First-principles data

| Crystal | Symmetry | Case | Theory | Remark | Result | measured |
|---|---|---|---|---|---|---|
| Mg2Zn3Te5 | I-4m2, tetragonal | +0.75% uniaxial strain along [110] | HSE12s | - | theoretical band gap 2.5 eV | - |
| Rb2MgI4 | I4/mmm, tetragonal | - | HSE12 | - | theoretical band gap 3.8 eV | - |
| Ba6SrMg2Ca3 | Imm2, orthorhombic | - | DFT (r2SCAN) | - | density of states within about 0.4 eV of the Fermi level 1.175 states/eV per atom; shear modulus (Hill average) 7.48 GPa; Young's modulus (Hill average) 18.59 GPa; highest zone-centre vibration of the computed cell 131.2 cm⁻¹; energy of mixing from Ba2SrCa and Ba2MgCa in the F-43m structure 27.16 meV/atom; Poisson's ratio (Hill average) 0.242 | - |
| TiAu2 | I4/mmm, tetragonal | +2.4% uniaxial strain along [100] | DFT-LDA | - | net moment 0.0 μB/atom | - |
| La2Ni3Ga | P-6m2, hexagonal | - | DFT (PBEsol) | - | theoretical band gap 0.0 eV | - |
| PbTiF6 | Fm-3m, cubic | - | DFT (r2SCAN) | - | volume 20 Å³/atom | - |
| Al2Ge2Se3S | Fmm2, orthorhombic | - | OFR2 | - | density of states within about 0.4 eV of the Fermi level 0.217 states/eV per atom | - |
| Ir4NiAu | P4/mmm, tetragonal | - | MACE-MPA-0 (machine-learned potential) | - | volume 15 Å³/atom | - |
| Hf4InAl | P-6m2, hexagonal | - | DFT (r2SCAN) | - | density of states within about 0.2 eV of the Fermi level 0.909 states/eV per atom; Drude plasma energy (mean over directions) 3.668 eV; Drude plasma energy (in the basal plane) 3.042 eV; Drude plasma energy (along c) 4.674 eV; resistivity times mean free path, ρλ (mean over directions) 13.36 10⁻¹⁶ Ω m²; resistivity times mean free path, ρλ (in the basal plane) 18.23 10⁻¹⁶ Ω m² | - |
| SnCd6S3Te4 | Imm2, orthorhombic | - | DFT (PBEsol) | - | density of states within about 0.4 eV of the Fermi level 0.128 states/eV per atom | - |
| MgZn2O3 | P3m1, trigonal | +1.5% biaxial strain in the (0001) plane | PBEsol on HSE06 bands+SOC | - | electron mobility at 300 K (mean over directions) 270.8 cm²/(V s); electron mobility at 300 K (in the strained plane, on average) 277.1 cm²/(V s); electron mobility at 300 K (normal to the strained plane) 258.1 cm²/(V s) | - |
| Si7C | Pmm2 | -1.2% uniaxial strain along [010] | SCAN | - | volume 17 Å³/atom | - |
| InGa4BP6 | P3m1, trigonal | - | DFT (r2SCAN) | - | hole mass (harmonic mean over directions) 0.293 m_e | - |
| BaZn2O3 | Immm, orthorhombic | - | r2SCAN+D3(BJ)-ATM | - | mean electronic relative permittivity 4.363; long-wavelength refractive index (mean over directions) 2.089 | - |
| Sn3PtS6Se2 | P3m1, trigonal | +2.4% uniaxial strain along [11-20], other dimensions held | rVV10 | without LO-TO splitting | top optical phonon 316 cm-1 | - |
| RbAg3Te2 | P-3m1, trigonal | +1.6% biaxial strain in the (0001) plane, other dimensions held | DFT (PBEsol) | - | energy relative to the unstrained cell 2.147 meV/atom; mean in-plane stress, positive in tension 0.593 GPa | - |
| Pt2MgGa | P4/mmm | on the lattice of Pt2AgGa | DFT (r2SCAN) | - | resistivity from phonons at 300 K (in the basal plane) 5.958 μΩ cm; resistivity from phonons at 300 K (along c) 5.470 μΩ cm; electron-phonon coupling constant λ 0.248; electrons' mean free path at 300 K 28.05 nm | - |
| CdSn4Se5 | I4/m | - | DFT (PBEsol) | - | bulk modulus 56 GPa | - |
| Y3NiIn2Al3 | P-62m, hexagonal | - | DFT (PBEsol) | without LO-TO splitting | top optical phonon 322 cm-1 | - |
| WAlO4 | C2/m, monoclinic | +2% biaxial strain in the (001) plane, other dimensions held | hybrid DFT (HSE06) | without LO-TO splitting | top optical phonon 864 cm-1 | - |
| Ga3Al3P2Sb4 | P3m1, trigonal | - | DFT (PBEsol) | - | lowest optical phonon at the zone centre (negative if imaginary) 30.19 cm⁻¹ | - |
| HfSiCSn | P3m1 | - | DFT (r2SCAN) | - | volume 19 Å³/atom | - |
| MgLa2SiO6 | C2/m, monoclinic | - | DFT (PBEsol) | - | mean electron mass 0.71 m_e | - |
| Sc3Zr2TiCo6 | Cmmm, orthorhombic | +2.4% biaxial strain in the (001) plane | TM | - | density of states within about 0.4 eV of the Fermi level 0.497 states/eV per atom; spin polarisation near the Fermi level 48.12 %; largest spin moment on one atom 1.045 μB | - |
| Pb2SeTe | P4/nmm, tetragonal | +2.4% biaxial strain in the (001) plane | SOGGA | doubtful | energy relative to the unstrained cell 14.37 meV/atom | - |
| Li2ReBr6 | R-3, rhombohedral | - | optB86b-vdW | not the ground state; doubtful | hole mass (harmonic mean over directions) 2.052 m_e | - |
| Ba2OTe | P4/nmm, tetragonal | - | DFT-LDA | - | volume 30 Å³/atom | volume = 31.49 Å³/atom (200 K, diffraction) |
| InAl4P5 | R3m, rhombohedral | - | DFT (PBEsol) | - | volume 21 Å³/atom | - |
| Sc2InGaO6 | P-3m1, trigonal | - | r2SCAN+D3(BJ) | - | static permittivity 27 | - |
| Sn3SiGe4 | Pmm2, orthorhombic | at 3 GPa | hybrid DFT (HSE06) | doubtful | theoretical band gap 0.2 eV | - |
| Ag2CdSiSe4 | I-42m, tetragonal | - | DFT-LDA | - | elastic constant C33 80.51 GPa; elastic constant C44 13.88 GPa; Poisson's ratio (Hill average) 0.411; longitudinal speed of sound in a polycrystal 3.819 km/s; transverse speed of sound in a polycrystal 1.484 km/s; elastic Debye temperature 172.0 K | - |
| Hf3Si2 | P4/mbm, tetragonal | -1% biaxial strain in the (001) plane | PET-OMat-S (machine-learned potential) | - | volume 18 Å³/atom | - |